DFT results

PET-OMat-S (machine-learned potential) gives gray antimony (Sb) (under biaxial strain of +1.2% in the (0001) plane) (remark: without LO-TO splitting) a highest-frequency Γ mode without LO–TO splitting of 147 cm^-1. Experiment gives unstrained Sb (A7 (Sb-I), R-3m) a highest zone-centre phonon of 149.8 cm⁻¹ (300 K, Raman spectroscopy).
PBE gives Te (space group Pmma, orthorhombic) a length of lattice vector a of 9.070 Å, a b lattice parameter of 3.187 Å, a c lattice constant of 4.511 Å and a density of 6.501 g/cc. In experiments on Te (hexagonal-rhombohedral, P3121), the density is 6.24 g/cm³ (293 K).
PBEsol predicts that AgH2OCl (space group Cmcm) has a density of 4.061 g/cc, an average nearest-neighbor distance of 1.497 Å, a length of lattice vector a of 7.751 Å, a b lattice parameter of 8.396 Å, a c lattice constant of 8.109 Å and a mean distance d_avg of the 2 nearest atoms from the Ag site of 2.386 Å.
MACE-MPA-0 (machine-learned potential) predicts that Ti2Hf3Nb2C7 (space group Imm2, orthorhombic) has a formation energy of -0.8 eV atom⁻¹.